Computed values

CsRe2P2 (I4/mmm)
functional: WC
density of states within about 0.2 eV of the Fermi energy: 0.723 states/eV per atom

Fe3Co (Cmmm)
functional: SevenNet-l3i5 (machine-learned potential)
formation energy per atom: 0.0 eV per atom

monoclinic AlNbO4 (C2/m), -1% uniaxial strain along [001]
functional: GGA-PBEsol
a: 12.18 Å
cell parameter along the b axis: 3.776 Å
c-axis length: 6.410 Å
D_calc: 4.340 g/cm3
average nearest-neighbor distance ⟨dNN⟩: 1.860 Å
shortest O–X distance (X in the first shell): 1.792 Å
expt.: AlNbO4 (C2/m): a = 12.156, b = 3.735, c = 6.489 Å (X-ray powder diffraction, on the paper's own axes)

Ag2SeP (R-3m)
functional: MACE-MPA-0 (machine-learned potential)
average volume per atom: 19 A^3/atom

CdMnTe2 (P4/mmm)
functional: r²SCAN
remark: not the ground state; doubtful: it includes the strain energy of another functional's geometry
relative energy E_rel (reference: Pmn21 structure): 132.0 meV atom⁻¹

bcc Ag
functional: DFT-LDA
remark: doubtful
density of states within about 0.2 eV of the Fermi energy: 0.271 states/eV per atom
structural energy difference ΔE relative to the fcc phase: 48.29 meV atom⁻¹

Mg6P3As (R-3m)
functional: GGA-PBE
computed electronic band gap: 0.6 eV

1T-TiSe2, -3.6% biaxial (0001) strain at constant perpendicular cell length
functional: DFT-LDA
lowest optical phonon frequency at Γ (imaginary shown as negative): 147.7 cm⁻¹

LaCuGa3 (I-4m2)
functional: PBE+D3
average volume per atom: 19 A^3/atom
expt.: LaCuGa3 (I4mm): volume 19.17 Å³/atom (293 K, diffraction)

quartz (SiO2) (P3121), +2.25% biaxial (0001) strain at constant perpendicular cell length
functional: Tersoff (force field)
lowest optical phonon frequency at Γ (imaginary shown as negative): 134.2 cm⁻¹

CdMg7S6Te2 (P3m1)
functional: DFT-LDA
remark: doubtful: it includes the strain energy of another functional's geometry
formation energy per atom: -1.2 eV per atom

Zn4GeSiO8 (I-4), +1.5% uniaxial deformation along [001]
functional: GGA-PBEsol
a: 7.033 Å
c-axis length: 6.629 Å
D_calc: 4.965 g/cm3
average nearest-neighbor distance ⟨dNN⟩: 1.777 Å
shortest O–X distance (X in the first shell): 1.651 Å
d_max from O to its first coordination shell: 1.957 Å

Cd2Zn2S3Se (P3m1), biaxially strained by +1.5% in the (0001) plane
functional: MACE-MPA-0 (machine-learned potential)
average volume per atom: 25 A^3/atom

AlBNP (P3m1)
functional: rVV10
remark: doubtful: it includes the strain energy of another functional's geometry
formation energy per atom: -0.1 eV per atom

defect chalcopyrite HgGa2Se4, biaxially strained by -1% in the (001) plane
functional: r²SCAN
me*: 0.14 m_0

In2GaSb2As (Cm)
functional: PET-MAD-S 1.6 (machine-learned potential)
remark: without LO-TO splitting
highest phonon wavenumber at q = 0 (without LO–TO splitting): 237 cm⁻¹

Zn2SSe (P3m1), -2.4% biaxial strain in the (0001) plane
functional: HSE06@PBE
computed electronic band gap: 2.6 eV

In2AgSn (P4/mmm)
functional: PET-OMat-S (machine-learned potential)
average volume per atom: 25 A^3/atom

HfSnO4 (P21/m)
functional: HSE06@PBE
computed Eg^dir: 3.976 eV

InTe (R3m)
functional: PBE+D3(BJ)
average volume per atom: 35 A^3/atom
expt.: InTe (Fm-3m): volume 29.22 Å³/atom (diffraction)

ZrPdSn (F-43m), +0.75% biaxial strain in the (111) plane
functional: MACE-MPA-0 (machine-learned potential)
remark: without LO-TO splitting
highest phonon wavenumber at q = 0 (without LO–TO splitting): 175 cm⁻¹

Sc2InN3 (P-3m1), -1% uniaxial deformation along [0001]
functional: HSE
computed electronic band gap: 2.2 eV

Ge3P4 (Fd-3m)
functional: GGA-PBEsol
remark: doubtful
density of states within about 0.4 eV of the Fermi energy: 0.483 states/eV per atom

ZnS (P3m1)
functional: GGA-PBE
formation energy per atom: -0.8 eV per atom
expt.: ZnS (cubic, F-43m): formation enthalpy -205.2 kJ/mol, or -1.063 eV/atom (298 K)

TaWCrC (P-3m1), +2.4% uniaxial deformation along [0001]
functional: optB88-vdW
average volume per atom: 13 A^3/atom

Ga3Al2Sb5 (R3m), biaxially strained by +4.5% in the (0001) plane
functional: GGA-PBE
strain energy: 35.67 meV atom⁻¹
average in-plane normal stress (+ tensile, − compressive): 3.897 GPa

SrPbTi2O6 (P4/mmm), biaxially strained by -3% in the (001) plane
functional: r2SCAN+rVV10
average volume per atom: 12 A^3/atom

ScBSb2 (Amm2)
functional: GGA-PBEsol
density of states within about 0.4 eV of the Fermi energy: 0.513 states/eV per atom

Sr2ZrRuO6 (P4/mmm), under an applied pressure of 4 GPa
functional: GGA-PBE
spin polarization near the Fermi level: -36.82 %

SiGe5N8 (Pm), +1.5% biaxial strain in the (001) plane, other dimensions held
functional: DFT-LDA
me*: 0.30 m_0

hexagonal La2O3 (P-3m1), +2% uniaxial strain along [0001], other dimensions held
functional: SevenNet-l3i5+D3(BJ) (machine-learned potential)
strain energy: 2.543 meV atom⁻¹
uniaxial tensile stress (negative in compression): 2.487 GPa

Sr2HfMnO6 (P4/mmm), -3% uniaxial strain along [001], other dimensions held
functional: GGA-PBE
remark: not the ground state
average nearest-neighbor distance ⟨dNN⟩: 2.091 Å
shortest Hf–X distance (X in the first shell): 2.019 Å
d_max from Hf to its first coordination shell: 2.022 Å